Simulation summary

Formula  Space group  System  Method  Remark  Result  experiment
GePb2Te3  P-3m1, #164  at 4 GPa  r²SCAN  without LO-TO splitting  highest-frequency Γ mode without LO–TO splitting 153 cm⁻¹  -
Mo4AlC2As  P-6m2, #187  -  HSE  -  theoretical electronic band gap 0.00 eV  -
MgCd4Te5  I-4m2, #119  -  AM05  -  heat of formation -0.45 eV atom⁻¹  -
gamma-CuBr  -  -  GGA-PBEsol  -  average volume per atom 21.8 A^3/atom  volume 23.09 Å³/atom (diffraction)